Calculated properties

InBaGe (space group C2/m, #12); SevenNet-0 (machine-learned potential); average volume per atom: 30.9 Å³ per atom
Pb4SSe2Te (space group P4/mmm, #123), -1% biaxial strain in the (001) plane; GFN1-xTB (tight binding); average volume per atom: 25.9 Å³ per atom
rhombohedral Bi (space group R-3m, #166), -1.6% biaxial strain in the (11-20) plane; DFT-LDA; average volume per atom: 33.1 Å³ per atom; vs observed: unstrained Bi (R-3m): volume 35.39 Å³/atom (diffraction)
Ga2ScLa (space group P4/mmm, #123), +1% uniaxial strain along [001]; optB88-vdW; average volume per atom: 22.8 Å³ per atom
GaTi5 (space group Cmmm, #65), +2% uniaxial strain along [001]; GGA-PBEsol; average volume per atom: 16.1 Å³ per atom
ZrHf3CN3 (space group Pm-3m, #221); SOGGA; average volume per atom: 11.6 Å³ per atom
SnCuYS3 (space group P2_1/m, #11); PET-OMAD-S (machine-learned potential); average volume per atom: 20.7 Å³ per atom
chalcopyrite AlCuSe2, +2% biaxial strain in the (100) plane; SevenNet-0 (machine-learned potential); average volume per atom: 22.5 Å³ per atom; vs observed: unstrained AlCuSe2 (I-42d): volume 21.54 Å³/atom (diffraction)
Pt2Mo-type Ni2V; r2SCAN+rVV10; average volume per atom: 11.0 Å³ per atom; vs observed: volume 11.57 Å³/atom (diffraction)
Cu6IrRh (space group P4/mmm, #123); GGA-PBEsol; average volume per atom: 12.0 Å³ per atom
Zn3LaAl2 (space group P6/mmm, #191); PET-OMat-S (machine-learned potential); average volume per atom: 19.1 Å³ per atom
SbGaSSe2 (space group R3m, #160); PBEsol+D3; average volume per atom: 25.4 Å³ per atom